Calculations on Al2In4PSb5 (P3m1, No. 156) ((0001)-plane biaxial strain: +1.5%) with r2SCAN+SOC yield a V/N of 32.3 A^3/atom.
Experiment gives HgSe (F-43m) a volume of 28.15 Å³/atom (diffraction). Calculations on HgSe (P4_2/mnm, No. 136) with Stillinger-Weber (force field) yield a V/N of 30.3 A^3/atom.
Calculations on Cl2Sn (P2_1/m, No. 11) with DFT-PBEsol yield a total (electronic + ionic) dielectric constant of 29.7.
With DFT-r2SCAN, we obtain for F6SrV (R-3m, No. 166) ((11-20)-plane biaxial strain: +2%, cell clamped out of plane) a net magnetization of 0.12 μ_B/atom.
Calculations on LuO7ScSi2 (C2, No. 5) with PET-OMAD-S (machine-learned potential) yield a G_Hill of 62.44 GPa, a VRH Young's modulus of 163.1 GPa, a maximum zone-centre phonon frequency ω_max of the modelled cell of 1078 1/cm, a mixing enthalpy with respect to C2/m Sc2Si2O7 and C2/m Lu2Si2O7 of 2.988 meV atom⁻¹, a Poisson's ratio (Voigt–Reuss–Hill average) of 0.306 and a longitudinal sound speed in the polycrystalline material of 6.774 km/s.
Calculations on InGa5ScSb7 (R3m) with DFT-PBEsol (remark: without LO-TO splitting) yield a highest Γ-point phonon frequency of 247 1/cm.
Calculations on alpha-F2Kr (P = 2 GPa) with HSE06+BSE yield an E_b (lowest direct exciton) of 4.277 eV and an E_opt (first bright exciton) of 4.572 eV.
Calculations on SrMgTaPt2 (I-4m2) with DFT-PBEsol yield a ΔE_f of -0.53 eV atom⁻¹.
With DFT-r2SCAN, we obtain for AuHfIn (F-43m, No. 216) ((001)-plane biaxial strain: +1%) a calculated band gap of 0.43 eV.
Calculations on CuPd2V (P4/mmm, No. 123) with DFT-HSE06 yield an average DOS within approximately ±0.4 eV of the Fermi level of 0.626 states/eV per atom and a maximum zone-centre phonon frequency ω_max of the modelled cell of 263.3 1/cm.
Calculations on In2AlAs2Bi (Imm2) with DFT-r2SCAN yield a mass per unit volume of 5.765 g/cm^3, a mean NN distance of 2.624 Å, an a of 4.343 Å, a b lattice parameter of 4.392 Å, a length of lattice vector c of 18.59 Å and an average nearest-neighbor distance at the 4-coordinate Bi site of 2.783 Å.
Calculations on AlLa2Ni2 (Immm, No. 71) with HISS yield a V/N of 21.0 A^3/atom.
With DFT-HSE06, we obtain for AgAu2Cu5 (Cmmm) an average DOS within approximately ±0.4 eV of the Fermi level of 0.219 states/eV per atom, a maximum zone-centre phonon frequency ω_max of the modelled cell of 198.4 1/cm and a mixing enthalpy with respect to Cmmm Au3Cu5 and Cmmm Ag3Cu5 of -15.20 meV atom⁻¹.
With r2SCAN+SOC, we obtain for CsBiN (C2/m) (+2% biaxial strain in the (010) plane, other dimensions held) an average DOS within approximately ±0.2 eV of the Fermi level of 0.593 states/eV per atom, a strain energy of 2.296 meV atom⁻¹ and a mean in-plane stress (negative in compression) of 0.445 GPa.
In experiments on unstrained CaCoOS (P63mc), the ordered moment is 2.72 μB (for Co, 8 K, neutron powder diffraction). Calculations on CaCoOS (Cmc21) (+1.5% shear strain between [010] and [100]) with HISS yield a largest atomic spin magnetic moment of 2.488 Bohr magnetons, a strain energy of 0.485 meV atom⁻¹ and a shearing stress of 0.603 GPa.
With PBEsol+D3(BJ), we obtain for Al2Cs2P2S (C2/m, No. 12) ((001)-plane biaxial strain: +2%) a V/N of 26.6 A^3/atom.
Calculations on B4HfMo (Immm, No. 71) with DFT-r2SCAN yield a ΔE_f of -0.69 eV atom⁻¹.
With DFT-r2SCAN, we obtain for MgS2TeZn2 (Imm2, No. 44) (uniaxial [100] strain of -1.6%) a lattice thermal conductivity at 300 K, averaged over x, y and z of 9.196 W/m·K and an average lattice thermal conductivity of the isotopically pure crystal at 300 K of 9.563 W/m·K.
When HfO2 (phase not stated) is measured, the thermal conductivity is 1.14 W/(m K) (298 to 698 K). Calculations on HfO2 (Pca2_1, No. 29) with DFT-r2SCAN yield a lowest ω_opt(Γ) (< 0 if imaginary) of 122.0 1/cm, a lattice thermal conductivity at 300 K, averaged over x, y and z of 11.27 W/m·K and an average lattice thermal conductivity of the isotopically pure crystal at 300 K of 11.30 W/m·K.
Calculations on Al3As2P (I-4m2, No. 119) with DFT-r2SCAN yield an a of 3.967 Å, a length of lattice vector c of 16.81 Å, a mass per unit volume of 3.287 g/cm^3 and a mean NN distance of 2.419 Å.
With MACE-MPA-0 (machine-learned potential), we obtain for Cr3Si-type PtTa3 a G_Hill of 105.1 GPa, a VRH Young's modulus of 282.9 GPa, an elastic stiffness c11 of 493.6 GPa, an elastic stiffness c12 of 210.6 GPa, an elastic stiffness c44 of 86.06 GPa and a Poisson's ratio (Voigt–Reuss–Hill average) of 0.345.
Calculations on Ni2Sc2Si (Immm, No. 71) ((001)-plane biaxial strain: -2.25%, cell clamped out of plane) with DFT-r2SCAN yield a lowest ω_opt(Γ) (< 0 if imaginary) of 169.8 1/cm.
Calculations on Lu2MgO6Si (R-3, No. 148) with HSE06+BSE yield a n at 589 nm including e–h interaction of 2.058.
Calculations on N6Nb5V (P-62m, No. 189) with DFT-r2SCAN yield an average DOS within approximately ±0.4 eV of the Fermi level of 0.223 states/eV per atom.